DFT results

CePd2Si2 in I4/mmm, #139 (under biaxial strain of -2.4% in the (001) plane, other dimensions fixed) was studied in DFT (PBEsol), where its electronic DOS g(EF) equals 1.076 states/eV per atom, its E_strained − E_unstrained equals 19.00 meV/atom and its avg. in-plane stress (+ = tension) equals -7.874 GPa.
Ti3Mo3SiGe2 in P-62m, #189 (cell parameters taken from Ti3Co3SiGe2) was studied in r2SCAN meta-GGA, where its electronic DOS g(EF) equals 0.900 states/eV per atom.
Within DFT (PBE), PdPtGeSi in Pm, #6 (pressure: 5 GPa) is found to have an electronic DOS g(EF) of 0.249 states/eV per atom.
As measured, CrN (Fm-3m) has an ordered moment of 2.4 μB (for Cr, in the orthorhombic phase below the Néel point, by neutron diffraction). Within optB86b-vdW, rock-salt CrN in Fm-3m (remark: not the ground state) is found to have an electronic DOS g(EF) of 1.596 states/eV per atom, an average Fermi velocity of 1.902 10⁵ m/s, a spin polarisation in the vicinity of the Fermi level of 73.47 % and a highest spin moment of any atom of 2.208 Bohr magnetons.
Within r2SCAN meta-GGA, Zr3Sc in Pm-3m, #221 (cell parameters taken from CeZr3) (remark: doubtful) is found to have an electronic DOS g(EF) of 1.672 states/eV per atom.
Within DFT (PBE), PbSiGe2 in P3m1, #156 (+1.5% equibiaxial strain in (0001)) is found to have an electronic DOS g(EF) of 0.255 states/eV per atom, an E_strained − E_unstrained of 3.583 meV/atom and an avg. in-plane stress (+ = tension) of 1.430 GPa.
As measured, SrRuO3 (perovskite, Pnma) at ambient pressure has an ordered moment of 1.4 μB (for Ru, neutron diffraction). SrRuO3 in Imma, #74 (pressure: 5 GPa) was studied in r²SCAN+rVV10, where its electronic DOS g(EF) equals 0.255 states/eV per atom, its spin polarisation in the vicinity of the Fermi level equals -99.89 % and its highest spin moment of any atom equals 1.434 Bohr magnetons.
Ru3Rh2Al5 in P4/mmm was studied in DFT (PBEsol) (remark: doubtful: the k-mesh, or the interpolation on it, may be too coarse), where its electronic DOS g(EF) equals 0.577 states/eV per atom.
NiWNb2Mo4 in P4/mmm, #123 (under biaxial strain of +1.5% in the (001) plane, other dimensions fixed) was studied in DFT (PBE), where its electronic DOS g(EF) equals 1.302 states/eV per atom and its avg. in-plane stress (+ = tension) equals 7.182 GPa.
Within DFT-LDA, Zr3O in R-3c, #167 is found to have an electronic DOS g(EF) of 0.410 states/eV per atom.
Within DFT (PBEsol), IrCuAl in P3m1 (on the lattice of CoCuAl) is found to have an electronic DOS g(EF) of 0.454 states/eV per atom and an average Fermi velocity of 5.773 10⁵ m/s.
Al2PBi in R-3m, #166 (+2.4% equibiaxial strain in (0001)) was studied in DFT (PBEsol), where its electronic DOS g(EF) equals 0.416 states/eV per atom, its average Fermi velocity equals 9.331 10⁵ m/s, its E_strained − E_unstrained equals 8.835 meV/atom and its avg. in-plane stress (+ = tension) equals 2.754 GPa.
BaCu2As2 in I4/mmm, #139 was studied in DFT (PBEsol), where its electronic DOS g(EF) equals 0.473 states/eV per atom.
Within DFT (PBEsol), PtNi3Al4 in P4/mmm is found to have an electronic DOS g(EF) of 0.417 states/eV per atom.
Within RPBE, ordered W0.5Mo0.5O2 in Cmmm, #65 (+1.5% uniaxial deformation along [010], cell otherwise fixed) is found to have an electronic DOS g(EF) of 0.304 states/eV per atom.
cubic Laves phase TiCo2 was studied in r2SCAN meta-GGA, where its electronic DOS g(EF) equals 1.398 states/eV per atom.
Within DFT (PBEsol), SrEuTi2O6 in Fm-3m, #225 (pressure: 6 GPa) is found to have an electronic DOS g(EF) of 0.413 states/eV per atom, a spin polarisation in the vicinity of the Fermi level of 64.39 % and a highest spin moment of any atom of 6.462 Bohr magnetons.
Within DFT (PBE), hexagonal Ag2O in P-3m1 is found to have an electronic DOS g(EF) of 0.695 states/eV per atom, an average Fermi velocity of 3.532 10⁵ m/s, a GH of 22.01 GPa, an aggregate Young's modulus Y (VRH) of 61.31 GPa, an elastic constant C11 of 113.6 GPa and an elastic constant C12 of 65.43 GPa.
PtNiSi2 in Pmc2_1, #26 (-2.25% equibiaxial strain in (001)) was studied in RPBE, where its electronic DOS g(EF) equals 0.243 states/eV per atom.
Nb in Fm-3m, #225 was studied in DFT (PBE), where its electronic DOS g(EF) equals 1.462 states/eV per atom and its average Fermi velocity equals 5.237 10⁵ m/s.
Within r2SCAN meta-GGA, Ni4FePt3 in I4/mmm is found to have an electronic DOS g(EF) of 0.643 states/eV per atom and a highest spin moment of any atom of 3.387 Bohr magnetons.
Within DFT-LDA, FeCoNi in I4mm is found to have an electronic DOS g(EF) of 1.299 states/eV per atom, an average Fermi velocity of 2.405 10⁵ m/s, a spin polarisation in the vicinity of the Fermi level of -69.95 % and a highest spin moment of any atom of 2.484 Bohr magnetons.
Within DFT (PBEsol), ordered Pb3P0.5As1.5 in R-3m, #166 (+1.5% equibiaxial strain in (0001)) (remark: doubtful: the k-mesh, or the interpolation on it, may be too coarse) is found to have an electronic DOS g(EF) of 0.154 states/eV per atom.
Sr2TiNbSe6 in P-3m1, #164 was studied in DFT-LDA, where its electronic DOS g(EF) equals 0.185 states/eV per atom.
Within DFT (PBE), Ti6BSi2 in P-62m (+3% shear strain between [1-100] and [0001]) is found to have an electronic DOS g(EF) of 0.613 states/eV per atom, an E_strained − E_unstrained of 4.869 meV/atom and a stress in shear of 3.529 GPa.
B2 NiMn (pressure: 16 GPa) was studied in DFT (PBE), where its electronic DOS g(EF) equals 0.800 states/eV per atom, its average Fermi velocity equals 3.452 10⁵ m/s, its spin polarisation in the vicinity of the Fermi level equals -70.17 % and its highest spin moment of any atom equals 3.310 Bohr magnetons.
Within PW91, CoNiGeSi in P2_1, #4 (-0.5% equibiaxial strain in (100)) is found to have an electronic DOS g(EF) of 0.482 states/eV per atom.
Within DFT (PBE), W3Ru3AlSi2 in P-62m, #189 (pressure: 8 GPa) is found to have an electronic DOS g(EF) of 0.783 states/eV per atom.
γ-MoC was studied in DFT (PBEsol), where its electronic DOS g(EF) equals 0.203 states/eV per atom and its average Fermi velocity equals 5.824 10⁵ m/s.
Within DFT (PBE), NbSiC2 in P6_3mc, #186 is found to have an electronic DOS g(EF) of 0.448 states/eV per atom, a GH of 93.72 GPa, an aggregate Young's modulus Y (VRH) of 241.4 GPa, an elastic constant C11 of 359.0 GPa, an elastic constant C12 of 108.6 GPa and an elastic constant C13 of 112.2 GPa.
δ-WN in P-6m2, #187 was studied in PW91, where its electronic DOS g(EF) equals 0.526 states/eV per atom and its average Fermi velocity equals 6.928 10⁵ m/s.
VS2 in P-3m1, #164 (+3.6% equibiaxial strain in (0001)) was studied in r²SCAN+rVV10, where its electronic DOS g(EF) equals 1.155 states/eV per atom, its average Fermi velocity equals 2.266 10⁵ m/s, its E_strained − E_unstrained equals 25.41 meV/atom and its avg. in-plane stress (+ = tension) equals 6.215 GPa.